Calculated properties

triclinic C4H5NO4S [P-1], (001) in-plane biaxial strain of +3%; r2SCAN+rVV10; atomic volume 10.0 Å³/atom; vs lab value: unstrained C4H5NO4S (P-1): volume = 10.29 Å³/atom (150 K, diffraction)
YRh2Si2 [I4/mmm]; HSE06; atomic volume 16.1 Å³/atom